Simulation summary

1. Zr3TiZn8 (R3m): DFT (PBEsol) near-Fermi-level density of states (DOS, window half-width ≈ 0.4 eV) 0.993 states/eV per atom
2. Pt2Pd2GeSi (Cm, #8), uniaxial [010] strain of +1.2%: r2SCAN meta-GGA distance from Pd to its farthest first-shell neighbor 3.083 Å, mean lateral strain ε_lat -0.497 %
3. SnMoSeTe3 (P3m1, #156): r2SCAN+rVV10 calculated E_gap 0.00 eV
4. ZrCo2 (Fd-3m, #227): DFT (PBEsol) atomic volume 13.1 Å3/atom [experiment: volume 13.89 Å³/atom (diffraction)]
5. TiCoCu2 (Pmmm): RPBE calculated E_gap 0.00 eV
6. cesium auride (Pm-3m, #221), uniaxial [111] strain of -2.25%: PET-OMAD-S (machine-learned potential) strain energy 1.628 meV atom⁻¹, uniaxial normal stress (compression negative) -0.666 GPa
7. α-titanium: EAM (force field) atomic volume 17.9 Å3/atom [experiment: volume 17.64 Å³/atom (diffraction)]
8. InLiO (P4222): MACE-MPA-0 (machine-learned potential) lowest zone-center optical phonon frequency (negative if imaginary) -213.2 cm-1
9. AlB6N7 (Fmm2): GFN1-xTB (tight binding) (remark: without LO-TO splitting) highest-frequency Γ mode without LO–TO splitting 1352 cm-1
10. FeNi5 (P-3m1, #164), at 2 gigapascals: DFT (PBEsol) near-Fermi-level density of states (DOS, window half-width ≈ 0.2 eV) 1.956 states/eV per atom, spin polarization around the Fermi energy -45.60 %, maximum local spin moment 0.681 μ_B
11. W2TiRuO8 (P2/m, #10): SevenNet-l3i5 (machine-learned potential) (remark: doubtful: it relaxed to a cell whose proportions differ from the given one's by over 8%) lowest zone-center optical phonon frequency (negative if imaginary) -503.4 cm-1
12. molybdenum trifluoride (R-3c, #167): DFT (PBE) maximum local spin moment 2.345 μ_B [experiment: ordered moment 3 μB (rhombohedral VF3 type, for Mo, approximate, neutron diffraction)]
13. Sn4S7Te (R3m, #160): DFT (PBEsol) calculated E_g^dir 0.251 eV
14. IrCo5 (Amm2, #38), at 6 gigapascals: DFT-LDA near-Fermi-level density of states (DOS, window half-width ≈ 0.2 eV) 1.105 states/eV per atom, spin polarization around the Fermi energy -20.28 %, maximum local spin moment 1.794 μ_B
15. LiBiTi2O6 (R3, #146), (0001) biaxial strain, ε = +3%: PET-OMAD-S (machine-learned potential) strain energy 16.39 meV atom⁻¹, average in-plane stress (tensile positive) 7.526 GPa
16. Pb2GaSbO6 (P4/mmm, #123), (100) in-plane biaxial strain of +2%, no out-of-plane cell relaxation: PBE0@PBE calculated E_gap 2.25 eV
17. InGa3Tl2P6 (P-4m2, #115): MS2 calculated E_gap 0.82 eV
18. MgLaScO4 (I4mm, #107): DFT (PBEsol) enthalpy of formation -3.07 eV per atom
19. AuCu3-type YSn3, uniaxial [111] strain of -1.2%: optB88-vdW (remark: without LO-TO splitting) highest-frequency Γ mode without LO–TO splitting 137 cm-1
20. GeSiO4 (F-43m, #216): DFT (PBEsol) calculated E_g^dir 4.089 eV
21. HfMoCSi (R3m), on the lattice of NbMoCSi: DFT-LDA calculated E_gap 0.00 eV
22. SnSi4C5 (R3m, #160), uniaxial [0001] strain of +1.6%: DFT (PBEsol) hole effective mass m_h* harmonically averaged over directions 0.567 m0
23. Cu2CdSnO4 (P-3m1, #164), at 15 gigapascals: DFT (PBEsol) magnetization M 0.06 μB/atom
24. beta-indium monoselenide (P63/mmc, #194), at 1.5 gigapascals: PBE+D3(BJ) change in cell volume -4.562 %
25. Y-123 (YBa2Cu3O7), (001) biaxial strain, ε = +0.5%: r2SCAN meta-GGA lattice parameter a 3.830 Å, b 3.893 Å, unit cell dimension c 11.59 Å, calculated density 6.402 g/cc, mean NN distance 2.079 Å, shortest O–X distance (X in the first shell) 1.850 Å [experiment: YBa2Cu3O7 (Pmmm): a = 3.82, b = 3.885, c = 11.676 Å (diffraction, on the paper's own axes); unstrained YBa2Cu3O7 (Pmmm): density 6.4 g/cm³ (single crystal)]
26. Ge3SiC2 (P3m1, #156): SCAN near-Fermi-level density of states (DOS, window half-width ≈ 0.2 eV) 0.281 states/eV per atom
27. Pb4SnSe5 (I4/mmm, #139), (001) in-plane biaxial strain of +2.4%, no out-of-plane cell relaxation: DFT (PBEsol) (remark: doubtful: the gap is so narrow that the bands may be crossed or inverted) calculated E_gap 0.03 eV
28. NbW2VSi5 (Cm, #8): rev-vdW-DF2 calculated E_gap 0.00 eV
29. spinel magnesium indium sulfide: BLYP (remark: doubtful) hole effective mass m_h* harmonically averaged over directions 0.779 m0
30. beta-quartz silicon dioxide, uniaxial [1-100] strain of +3%: PET-OMat-S (machine-learned potential) atomic volume 14.2 Å3/atom [experiment: unstrained SiO2 (P6222): volume 13.23 Å³/atom (diffraction)]
31. RuAg (P-6m2, #187): DFT (PBE) (remark: doubtful) near-Fermi-level density of states (DOS, window half-width ≈ 0.2 eV) 1.222 states/eV per atom, mean Fermi speed 3.537 10⁵ m/s, maximum local spin moment 0.916 μ_B
32. Mg2CdZnO4 (P3m1, #156): DFT-LDA (remark: doubtful) static k value 7.8